DFT results

Within DD-PBE0, rhombohedral CaCO3 (#155) is found to have a calculated band gap of 8.93 eV. Within WC, Al6As5Sb (P3m1) (+3% biaxial strain in the (0001) plane) is found to have a calculated band gap of 0.60 eV. rhombohedral Zn2Pb3S3Se2 (#166) was studied in DFT-HSE06, where its calculated band gap equals 0.59 eV. TiHfSSe3 (P3m1) was studied in HSE12, where its calculated band gap equals 0.65 eV. monoclinic CsNaGe2F6 (#6) was studied in DFT-PBEsol, where its calculated band gap equals 3.78 eV. tetragonal Ga3B2As5 (#119) (in the Al3B2As5 lattice) was studied in DFT-HSE06, where its calculated band gap equals 1.00 eV. monoclinic Li5TaO5 (#12) was studied in CAM-B3LYP, where its calculated band gap equals 8.63 eV. tetragonal Ga7As5Sb2 (#119) was studied in CAM-B3LYP (remark: doubtful: the k-mesh, or the interpolation on it, may be too coarse), where its calculated band gap equals 4.64 eV. Within DFT-HSE06, trigonal SnSi6C (#156) (at 10 GPa) is found to have a calculated band gap of 0.00 eV. Within DFT-r2SCAN, tetragonal BaAu2GaGe (#119) (-2.25% biaxial strain parallel to (110), zero out-of-plane strain) is found to have a calculated band gap of 0.00 eV. NbW4Mo (C2/m) (at 4 GPa) was studied in DFT-HSE06, where its calculated band gap equals 0.00 eV. LiIrBi2O6 (R3) was studied in vdW-DF-C09, where its calculated band gap equals 0.00 eV. Within DFT-PBEsol, wurtzite MgTe (P63mc) (+3% shear strain between [11-20] and [0001]) is found to have a calculated band gap of 2.33 eV. In experiments on unstrained MgTe (β, wurtzite, P63mc), the band gap is 3.49 eV (direct). Ni2SnSb (P-6m2) was studied in PBEsol+DMFT, where its calculated band gap equals 0.00 eV. Within HISS, monoclinic Sc3Ga2N5 (#12) is found to have a calculated band gap of 2.83 eV. AlBP2 (P-4m2) (at 4 GPa) was studied in DFT-PBEsol, where its calculated band gap equals 0.39 eV. Fe2P-type Pd2Ge was studied in DFT (LDA), where its calculated band gap equals 0.00 eV. CdHgZn2Se4 (R3m) was studied in B1WC, where its calculated band gap equals 0.92 eV. Within DFT-HSE06, orthorhombic SiC (#44) (+3% biaxial strain parallel to (001), zero out-of-plane strain) is found to have a calculated band gap of 1.09 eV. Experiment gives unstrained SiC (6H, P63mc) a band gap of 2.86 eV (300 K). Within DSH, tetragonal InGa2AlAs4 (#82) is found to have a calculated band gap of 1.56 eV. Within B1WC, tetragonal MgC2 (#136) is found to have a calculated band gap of 3.65 eV. B19 MoPt (ε_biax = -1.6% in the (010) plane) was studied in DFT-HSE06, where its calculated band gap equals 0.00 eV. Within DFT-PBEsol, tetragonal In3Ga2N5 (#119) (remark: doubtful: the gap is so narrow that the bands may be crossed or inverted) is found to have a calculated band gap of 0.10 eV. Within HSEsol, monoclinic Hg2Zn2Se3Te (#8) is found to have a calculated band gap of 0.69 eV. monoclinic Mg2CuI6 (#12) was studied in DFT-HSE06, where its calculated band gap equals 0.00 eV. tetragonal TaCu3 (#123) was studied in LDA (VWN), where its calculated band gap equals 0.00 eV. cubic ZrRuFePb (#216) was studied in DFT-HSE06 (remark: doubtful), where its calculated band gap equals 0.97 eV. Within DFT-r2SCAN, delta′-NbN (ε_biax = +0.5% in the (11-20) plane) is found to have a calculated band gap of 0.00 eV. As measured, unstrained NbN (Fm-3m) has a band gap of 0 eV (a metal, no gap). Within optB86b-vdW, monoclinic CaBi2O4 (#12) is found to have a calculated band gap of 1.83 eV. Within DD-r2SCANH, monoclinic Sn7GeAs8Se8 (#3) (at 1 GPa) is found to have a calculated band gap of 1.87 eV. Within HSEsol, cubic NaCdP (#216) is found to have a calculated band gap of 0.87 eV. Within DFT-HSE06, tetragonal FrK2TaO4 (#121) is found to have a calculated band gap of 4.96 eV.